DFT results

We ran r²SCAN+D3(BJ) on InBiSb$_2$S$_3$Te$_3$ in Cm, monoclinic (Cm ordered phase, 67% dissimilar pairs) and found that its mass density is 6.003 g/cm3, its average nearest-neighbor distance ⟨d$_{NN}$⟩ is 2.738 Å, its lattice parameter along the a axis is 14.09 Å, its b lattice parameter is 8.214 Å, its lattice parameter c is 10.98 Å and its conventional-cell β is 114.3 deg. When CuZn$_2$Ge in P6$_3$/mmc, hexagonal is calculated with DFT (r2SCAN), the cell volume per atom is 15.1 A^3/atom. When unstrained Ca3GeO (Pm-3m) is measured, the volume is 21.14 Å³/atom (diffraction). We ran hybrid DFT (HSE06) on Ca$_3$GeO in Imma, orthorhombic (uniaxial [100] strain of +2%) and found that its cell volume per atom is 21.3 A^3/atom. We ran HISS on Y$_2$Se$_3$ in P-3m1, trigonal ([1-100]–[0001] shear strain: +0.75%) and found that its calculated lowest direct band-gap energy E$_{dir}$ is 2.654 eV, its direction-averaged hole mass m$_h$ (harmonic mean) is 0.300 m_0 and its median optical transition energy is 5.600 eV.